DFT results

* cubic zirconium oxide in Fm3̄m, at 4 GPa: PBE (remark: without LO-TO splitting) highest optical phonon frequency at Γ 562 1/cm; vs experiment: ZrO2 (monoclinic, P21/c) at ambient pressure: highest zone-centre phonon 753 cm⁻¹ (powder, Raman spectroscopy)
* tetragonal ordered Hf₀.₅Zr₀.₅O₂ in I4̄m2, [110]–[001] shear strain: +4.5%: HSE06+D3(BJ)-ATM calculated band gap 5.74 eV
* orthorhombic ordered PtGe₀.₅Si₀.₅ in Pmc2₁: PBEsol D_calc 13.10 g/cc, mean NN distance 2.436 Å, a-axis lattice constant 3.663 Å, unit cell dimension b 6.003 Å, cell parameter along the c axis 5.658 Å, mean distance between the platinum site and the 10 closest atoms 2.702 Å
* tetragonal ordered Ba₀.₅Sr₀.₅HfO₃ in P4/mmm, ordered P4/mmm structure with 33% unlike-atom pairs: PBE D_calc 7.710 g/cc, mean NN distance 2.253 Å
* trigonal RhRu₂ in P3̄m1: MACE-MPA-0 (machine-learned potential) cell volume per atom 14.1 Å³ per atom
* Hf2SiN4 in I-42d: HSE06 calculated smallest direct gap 2.837 eV
* hexagonal ordered W₀.₅Mo₀.₅SSe in P6̄m2, under biaxial strain of -3% in the (0001) plane: HSE06@PBE calculated band gap 1.27 eV; vs experiment: W0.5Mo0.5SSe (alloy, P63/mmc): optical gap 1.74 eV (nanostructure, UV-Vis absorbance)
* tantalum ditelluride, nanosheet: revPBE density of electronic states g(E) within roughly 0.2 eV on either side of the Fermi level 0.737 states/eV per atom, mean in-plane stiffness (2D Young's modulus) 51.91 N/m
* hexagonal Li₂Ag in P6/mmm: PBEsol second-order elastic constant C13 18.67 GPa, second-order elastic constant C33 113.9 GPa, second-order elastic constant C44 9.42 GPa, Drude plasma energy ħω_p averaged over directions 6.528 eV, unscreened plasma energy in the basal plane 6.395 eV, ωp ∥ c 6.785 eV
* CuMnO2F2 in P21/c: PBE+U net magnetic moment μ 0.67 μ_B/atom
* Ga4As3P in P-43m: PBEsol cell volume per atom 22.0 Å³ per atom
* monoclinic SnSSe in C2/m, uniaxial strain ε = -1.5% along [010]: PBE+D3(BJ) E_strained − E_unstrained 1.769 meV atom⁻¹, tension-positive uniaxial stress -1.574 GPa